According to DFT-LDA, hexagonal vanadium diboride has an elastic stiffness constant C33 of 540 GPa, an elastic stiffness constant C44 of 256 GPa and an elastic stiffness constant C66 of 305 GPa. In the lab, MgAg (Pm-3m) shows a C44 of 49.4 GPa (beta', single crystal, 200 K). At the OFR2 level, B2 MgAg (space group Pm3̄m) shows an elastic stiffness constant C33 of 93.2 GPa, an elastic stiffness constant C44 of 56.4 GPa and an elastic stiffness constant C66 of 56.4 GPa. According to DFT (r2SCAN), hexagonal close-packed technetium has an elastic stiffness constant C33 of 575 GPa, an elastic stiffness constant C44 of 113 GPa and an elastic stiffness constant C66 of 126 GPa. At the BEEF-vdW level, spinel MnFe2O4 (space group Fd-3m) shows an elastic stiffness constant C33 of 190 GPa, an elastic stiffness constant C44 of 69.5 GPa and an elastic stiffness constant C66 of 69.5 GPa. As measured, Ge (Fd-3m) has a C44 of 67.1 GPa (single crystal, 298 K). According to revPBE, germanium has an elastic stiffness constant C33 of 99.6 GPa, an elastic stiffness constant C44 of 54.0 GPa and an elastic stiffness constant C66 of 54.0 GPa. According to B3LYP, YAl2 (space group Fd-3m) has an elastic stiffness constant C33 of 171 GPa, an elastic stiffness constant C44 of 54.6 GPa and an elastic stiffness constant C66 of 54.6 GPa. As measured, KCl (Fm-3m) has a C44 of 6.27 GPa (single crystal, 298 K, adiabatic). According to vdW-DF-cx, muriate of potash has an elastic stiffness constant C33 of 42.2 GPa, an elastic stiffness constant C44 of 6.0 GPa and an elastic stiffness constant C66 of 6.0 GPa. In the lab, Mg2Pb (Fm-3m) shows a C44 of 30.9 GPa. At the HSE06+D3 level, Mg2Pb (space group Fm-3m) shows an elastic stiffness constant C33 of 87.7 GPa, an elastic stiffness constant C44 of 39.7 GPa and an elastic stiffness constant C66 of 39.7 GPa. According to vdW-DF3-opt2, AuIn2 (space group Fm-3m) has an elastic stiffness constant C33 of 82.0 GPa, an elastic stiffness constant C44 of 19.0 GPa and an elastic stiffness constant C66 of 19.0 GPa. At the SCAN level, cubic spinel germanium(IV) nitride shows an elastic stiffness constant C33 of 399 GPa, an elastic stiffness constant C44 of 242 GPa and an elastic stiffness constant C66 of 242 GPa. According to vdW-DF3-opt2, α-hexaboron monoxide has an elastic stiffness constant C33 of 462 GPa, an elastic stiffness constant C44 of 176 GPa and an elastic stiffness constant C66 of 230 GPa. Measurements on MgCO3 (R-3c) find a C33 of 157 GPa (Brillouin scattering), a C44 of 54.8 GPa (magnesite) and a C66 of 93 GPa (Brillouin scattering). At the HSEsol level, magnesite (magnesium carbonate) shows an elastic stiffness constant C33 of 160 GPa, an elastic stiffness constant C44 of 59.9 GPa and an elastic stiffness constant C66 of 96.7 GPa.